Crystal & Symmetry & Case & Functional & Remark & Result & measured \\
\hline
ZrCl & - & sheet, -0.8% biaxial strain in its plane & LDA & - & work function Φ 4.09 eV & - \\
Al2GaN3 & C222, orthorhombic & - & r2SCAN & - & distance from Ga to its farthest first-shell neighbor 1.953 Å & - \\
Zr2PbBaO6 & P4/mmm, tetragonal & - & PBEsol & - & average volume per atom 14.4 Å^3/atom & - \\
Al2CS & R3m, rhombohedral & -3.6% (0001) biaxial strain, out-of-plane dimension fixed & PBE & - & mean nearest-neighbour distance 2.009 Å; shortest S–neighbor distance in the first coordination shell 2.283 Å; distance from S to its farthest first-shell neighbor 2.570 Å & - \\
Li5TaS5 & C2/m & - & HSE06@PBE & - & calculated bandgap energy 1.80 eV & - \\
ScAlO3 (scandium orthoaluminate) & R-3c, rhombohedral & - & PW91 & - & average volume per atom 9.7 Å^3/atom & ScAlO3 (Pnma): volume = 9.30 Å³/atom (293 K, diffraction) \\
GeSiO4 & I-4 & - & r2SCAN & - & E_form -2.31 eV atom⁻¹ & - \\
TaSi4C5 & R3m, rhombohedral & - & PBEsol & - & density of states N(E) averaged over approximately E_F ± 0.2 eV 0.274 states/eV per atom & - \\
Cd3MgS2Se2 & Amm2, orthorhombic & +2.4% biaxial strain parallel to (010) & r2SCAN & - & calculated lowest direct bandgap 1.482 eV & - \\
B2NP & R3m, rhombohedral & - & PET-OMAD-S (machine-learned potential) & - & elastic stiffness coefficient c44 177.6 GPa & - \\
InCuBr4 & C2/m, monoclinic & pressure: 1 GPa & PBE+D3(BJ) & - & unit-cell edge length a 12.28 Å; lattice parameter b 3.858 Å; cell parameter along the c axis 6.599 Å; density ρ 5.379 g/cc; mean nearest-neighbour distance 2.650 Å; shortest In–neighbor distance in the first coordination shell 2.637 Å & - \\
CoVSi & Pnma, orthorhombic & shear strain of +3.38% between the [001] and [010] directions & PET-OMAD-S (machine-learned potential) & - & elastic strain energy 4.679 meV/atom; shear stress 3.811 GPa & - \\
Hf3ZrO8 & Amm2 & -0.8% uniaxial strain along [010] & LDA & - & calculated lowest direct bandgap 4.442 eV & - \\
BaSrTi2O6 & Fm-3m & - & PBEsol & - & average volume per atom 12.3 Å^3/atom & - \\
TaAlPb2O6 & P4/mmm, tetragonal & - & LDA & doubtful & CBM effective mass 0.41 m_0 & - \\
BiRuO3 & R3c & +2.4% uniaxial strain along [0001] & r2SCAN & - & density of states N(E) averaged over approximately E_F ± 0.2 eV 0.649 states/eV per atom; elastic strain energy 0.990 meV/atom; uniaxial stress (tension positive) 1.319 GPa & - \\
HfGeSi2O8 & Cmm2, orthorhombic & - & GW (G0W0 from PBE) & - & calculated bandgap energy 4.89 eV & - \\
Sn3NiP4 & I-42m, tetragonal & pressure: 4 GPa & LDA & doubtful & density of states N(E) averaged over approximately E_F ± 0.2 eV 0.049 states/eV per atom & - \\
B5P3As2 & R3m, rhombohedral & -3% [0001] uniaxial strain & PBEsol & - & strain averaged over the two transverse directions 0.343 % & - \\
TiTaN2 & Imm2, orthorhombic & - & PBE & - & lowest zone-centre optic mode frequency (negative when imaginary) 139.6 cm⁻¹ & - \\
ordered ZnS0.5Se0.5 & P-4m2, tetragonal & +1.5% (110) biaxial strain, out-of-plane dimension fixed & PBE & without LO-TO splitting & highest-frequency Γ mode without LO–TO splitting 259 cm⁻¹ & - \\
OsCa2H6 & Fm-3m, cubic & - & PBEsol & - & average volume per atom 10.1 Å^3/atom & - \\
CH & P-3m1, trigonal & shear strain of +4.5% between the [11-20] and [1-100] directions & SevenNet-0+D3(BJ) (machine-learned potential) & - & elastic strain energy 6.002 meV/atom; shear stress 7.406 GPa & - \\
MoNb & Cmmm, orthorhombic & -1.5% biaxial strain parallel to (100) & PET-OMat-S (machine-learned potential) & - & average volume per atom 16.6 Å^3/atom & - \\